Calculated properties

Within r2SCAN+D3(BJ)-ATM, C₁₀H₈N₂S₂ (P2₁/c) (at 3 GPa) is found to have a calculated smallest direct gap of 2.817 eV.
Within r2SCAN0, Al₂B₄NAs₅ (Cm) is found to have a calculated smallest direct gap of 1.652 eV.
Experiment gives LaZrNO2 (Pnma) a band gap of 2.8 eV. Within HSE06@PBE, LaZrNO₂ (Pmma) is found to have a calculated smallest direct gap of 2.547 eV.
In₇NP₆ (R3m) was studied in HSE, where its calculated smallest direct gap equals 0.151 eV.
Cd₃MgS₂Se₂ (Cmmm) was studied in HSE, where its calculated smallest direct gap equals 0.595 eV.
Within rev-vdW-DF2, alpha-carbon monoxide (P2₁3) (at 2 GPa) is found to have a calculated smallest direct gap of 5.312 eV.
Within GW (G₀W₀@PBEsol), AgTeO₃ (P2₁/m) is found to have a calculated smallest direct gap of 2.549 eV.
K₂CdCl₄ (C2/m) was studied in HSE, where its calculated smallest direct gap equals 5.397 eV.
Within MS-B86bl, Lu₄Si₃GeO₁₄ (R-3m) is found to have a calculated smallest direct gap of 5.284 eV.
LiB₃S₅ (P1) was studied in DFT-LDA, where its calculated smallest direct gap equals 2.374 eV.
Within HSE06+D3, C₃₀H₁₈ (C2/c) (at 2 GPa) is found to have a calculated smallest direct gap of 1.630 eV.
Within PBE0, In₄Al₂NAs₅ (P3m1) (remark: doubtful: the run may have ended in a false, metastable or unconverged electronic or spin state) is found to have a calculated smallest direct gap of 0.516 eV.
Cs2Au2HfSe4 (C222) (on the lattice of Cs2Ag2HfSe4) was studied in HSE, where its calculated smallest direct gap equals 2.204 eV.
davemaoite (calcium metasilicate) (Pm-3m) (-4.5% uniaxial strain along [001], other dimensions held) was studied in HSE, where its calculated smallest direct gap equals 7.676 eV, its hole mass (harmonic mean over directions) equals 0.848 m_e, its energy relative to the unstrained cell equals 26.92 meV/atom and its uniaxial stress, positive in tension equals -22.14 GPa.
Within vdW-DF3-opt1, K₂SrPbSn₂O₇ (P3) is found to have a calculated smallest direct gap of 2.743 eV.
Within DD-RSH-CAM, C₈H₄N₂ (P2₁/c) is found to have a calculated smallest direct gap of 5.945 eV.
Within RS-DDH, C5H6N4O (P21) is found to have a calculated smallest direct gap of 4.657 eV.
CaHgPH (P6₃mc) was studied in DD-RSH-CAM, where its calculated smallest direct gap equals 1.454 eV.
Within MS1, Sr₄PbSeI₂ (P2/m) (remark: doubtful: the gap is so narrow that the bands may be crossed or inverted) is found to have a calculated smallest direct gap of 0.120 eV.
Cs₂Ge₂Se₅ (P2₁/c) was studied in vdW-DF-C09, where its calculated smallest direct gap equals 1.603 eV.
Zr4Pt4SnGeSi2 (Pm) (+2.4% uniaxial strain along [001]) was studied in r2SCAN+D3(BJ)-ATM+SOC, where its calculated smallest direct gap equals 1.092 eV.
C₂H₄N₂S₂ (P2₁/c) was studied in DD-r2SCANH, where its calculated smallest direct gap equals 4.164 eV.
Ga₄SnSe₈ (R3m) was studied in HSE, where its calculated smallest direct gap equals 0.658 eV.
MgSn₂O₃ (C2/m) (-2% biaxial strain in the (001) plane) was studied in r2SCAN+D3(BJ), where its calculated smallest direct gap equals 2.137 eV.
Within DD-RSH-CAM, CsNaI₂O₆ (Pm) is found to have a calculated smallest direct gap of 6.050 eV and a median energy of the optical transitions of 11.35 eV.
Within rVV10, C₄S₆ (P2₁/c) (at 1.5 GPa) is found to have a calculated smallest direct gap of 1.286 eV.
Within r2SCAN-L, B₂SbAs (Cm) (+2% uniaxial strain along [100]) is found to have a calculated smallest direct gap of 0.654 eV.
Within DD-r2SCANH, BaP₂O₄H₄ (Ccce) (+1% uniaxial strain along [001], other dimensions held) is found to have a calculated smallest direct gap of 8.543 eV.
Within TASK, Ga₃Al₂N₃P₂ (Cm) is found to have a calculated smallest direct gap of 1.030 eV.
BaCa₃S₄ (Cmmm) was studied in HSEsol, where its calculated smallest direct gap equals 3.115 eV.
ilmenite-type zinc metagermanate (+2.25% shear strain between [0001] and [1-100]) was studied in DD-RSH-CAM, where its calculated smallest direct gap equals 6.030 eV.
PdPtSe2O6 (P-1) (-1% uniaxial strain along [001]) was studied in HSE, where its calculated smallest direct gap equals 2.909 eV.